Calculated properties

[r²SCAN] CH₃NH₃SnI₃ (R3m, No. 160): volume = 21.3 Å³/atom
[HSEsol] Na₂SiN₂ (Ibam, No. 72): volume = 12.2 Å³/atom
[r²SCAN] MgFeScS₄ (Imma, No. 74): volume = 20.1 Å³/atom
[r²SCAN+rVV10] Cs₃Pt₂Sc₃S₁₀ (Cm, No. 8): volume = 26.2 Å³/atom
[r²SCAN+rVV10] Tl₂CuF₄ (I4/mmm, No. 139): volume = 16.4 Å³/atom
[r²SCAN] RbNdTa2O7 (P4/mmm): volume = 15.2 Å³/atom
[r²SCAN] NbBe₄Al (Cmmm, No. 65): volume = 10.8 Å³/atom
[r²SCAN] Cs₅CuSb₂ (R3̄m, No. 166): volume = 44.8 Å³/atom
[GGA-PBE] Ti3Nb3Sn2 (C2221): volume = 18.4 Å³/atom
[r²SCAN] SrLuNi₈B₂ (P6/mmm, No. 191): volume = 12.4 Å³/atom
[r²SCAN] Th₂Mn₁₂P₇ (P6̄, No. 174): volume = 14.5 Å³/atom
[r²SCAN] Y₃Sn (I4̄, No. 82): volume = 30.8 Å³/atom
[r²SCAN+U] MnSO₄ (Fdd2, No. 43): volume = 13.2 Å³/atom; vs experimental value: MnSO4 (Cmcm): volume = 12.09 Å³/atom (diffraction)
[r²SCAN] Ho₄OsCu₃ (Cm, No. 8): volume = 20.9 Å³/atom
[r²SCAN+U] Ca₄MgO₅ (Cm, No. 8), nonmagnetic calculation: volume = 13.1 Å³/atom
[r²SCAN+rVV10] Hg2Br3Cl (Pmc21): volume = 30.6 Å³/atom
[r²SCAN+rVV10] Ba₂Ca(BO₃)₂ (C2/m, No. 12): volume = 13.6 Å³/atom; vs experimental value: volume = 13.76 Å³/atom (diffraction)
[HSE] K4Au2O (I4/mmm): volume = 33.5 Å³/atom
[r²SCAN+U] NiAlBO₄ (Pnma, No. 62): volume = 8.6 Å³/atom
[r²SCAN] YPtAs-type BaPtAs (P63/mmc): volume = 26.0 Å³/atom
[HSE] NiF3 (P312): volume = 10.6 Å³/atom
[r²SCAN] SrIrSn (P6̄2m, No. 189): volume = 23.2 Å³/atom
[r²SCAN] K₂PtCl₃F (Amm2, No. 38): volume = 25.5 Å³/atom
[r²SCAN] K2TlSn3As3 (P3m1): volume = 31.2 Å³/atom